At the GW (G0W0 from PBE) level, GaAlB2N4 in Amm2 shows a computed smallest direct gap of 4.527 eV. At the HSE06@PBE level, SnCdO3 in #155 ((11-20) biaxial strain, ε = +1%) shows a computed smallest direct gap of 1.849 eV. When unstrained SnCdO3 (Pnma) is measured, the optical gap is 3.0 eV (at an unstated temperature). According to GLLB-SC, an atomically thin sheet of SnZrS4 (uniaxial ΔL/L0 = +1.5% along the in-plane direction orthogonal to a shortest lattice vector) has a computed smallest direct gap of 1.800 eV. At the PBE level, CdS in #194 shows a computed smallest direct gap of 0.529 eV. When CdS (wurtzite, P63mc) is measured, the band gap is 2.42 eV (at Γ). According to PBE0, AgK2Cl3 in #164 has a computed smallest direct gap of 4.648 eV. According to PBE, ordered Hf0.5Zr0.5O2 in #65 (at 8 GPa) has a computed smallest direct gap of 3.838 eV. According to GW (G0W0 from PBE), ordered Sc0.25In0.25Al0.5N in #156 ((10-10)-plane biaxial strain: -3%, cell clamped out of plane) has a computed smallest direct gap of 2.734 eV. According to PBE, ordered In0.5Ga0.25Al0.25Sb in #6 (remark: doubtful: the gap is so narrow that the bands may be crossed or inverted) has a computed smallest direct gap of 0.121 eV. At the GW (G0W0 from PBE) level, SnTlCsF6 in #156 shows a computed smallest direct gap of 8.320 eV. At the HSE06@PBE level, AlLuO3 in #140 shows a computed smallest direct gap of 5.929 eV. At the PBE0@PBE level, ordered InGa0.5Al0.5O3 in #8 ((001) biaxial strain, ε = +1%) shows a computed smallest direct gap of 3.901 eV. At the r²SCAN level, AlIn2P2As in #156 ((0001) biaxial strain, ε = -1.5%) shows a computed smallest direct gap of 1.353 eV. At the HSE06 level, Mg3ZnO4 in P3m1 shows a computed smallest direct gap of 3.739 eV. According to HSE06, alpha-quartz SiO2 in P3121 (-3% biaxial strain in the (0001) plane, other dimensions held) has a computed smallest direct gap of 8.110 eV. In experiments on unstrained SiO2 (P42/mnm), the optical gap is 8.75 eV (single crystal, 290 K, optical absorption threshold). According to revPBE, Zn4S3O in #215 has a computed smallest direct gap of 1.169 eV. According to PBE, SnPb2Se2Te in #107 (uniaxially strained by -1.5% along [100]) has a computed smallest direct gap of 0.478 eV. At the AM05 level, ordered In0.5Ga0.5YN2 in #111 ((100)-plane biaxial strain: +1.5%, cell clamped out of plane) shows a computed smallest direct gap of 0.397 eV. At the HSE06 level, wurtzite GaN in P63mc shows a computed smallest direct gap of 3.038 eV. As measured, it has a band gap of 3.39 eV (2H, 300 K). According to HSE06, an atomically thin sheet of ordered Hf0.5Zr0.5SeTe0.75S0.25 (uniaxial Δa/a0 = +2%, with a the shortest lattice vector) (remark: doubtful: the step to a band edge, which was taken from another method's bands, may not hold here) has a computed smallest direct gap of 0.243 eV. According to PBEsol, MgZnO2 in R-3m (-2.4% biaxial strain in the (0001) plane) has a computed smallest direct gap of 3.023 eV. Experimentally, MgZnO2 (alloy, P63mc) has a band gap of 4.5 eV (film). According to PBEsol, Mg4SSe3 in P3m1 has a computed smallest direct gap of 2.661 eV. At the HSE06@PBE level, ordered MoS0.25Se0.75Te in #6 (uniaxially strained by -0.8% along [010]) shows a computed smallest direct gap of 1.394 eV. At the GW (G0W0 from PBE) level, SnPtZr in #216 shows a computed smallest direct gap of 2.145 eV. At the PBEsol level, Mg2SiGeN4 in Pc (-0.75% biaxial strain in the (010) plane) shows a computed smallest direct gap of 3.662 eV. At the PW91 level, PbTiBa2O6 in #225 shows a computed smallest direct gap of 1.604 eV. According to HSE06, NbKCl6 in #216 ((001) biaxial strain, ε = +1.6%) has a computed smallest direct gap of 3.031 eV. According to PBE0@PBE, an atomically thin sheet of BiSbSe3 (isotropic in-plane strain of +0.75%) has a computed smallest direct gap of 2.013 eV. At the HSE06@PBE level, an atomically thin sheet of SnS (isotropic in-plane strain of +3%) shows a computed smallest direct gap of 1.903 eV. At the HSE06@PBE level, TlGeI3 in Pm-3m shows a computed smallest direct gap of 0.584 eV. According to HSE06, Ti2CO2 in #119 (at 3 GPa) has a computed smallest direct gap of 1.737 eV. According to PBEsol, AlScBiN3 in #156 (remark: doubtful: the gap is so narrow that the bands may be crossed or inverted) has a computed smallest direct gap of 1.260 eV. At the PBE+D3(BJ) level, SnO2 in #227 shows a computed smallest direct gap of 1.132 eV. Measurements on SnO2 (P42/mnm) find a band gap of 3.7 eV (n-type).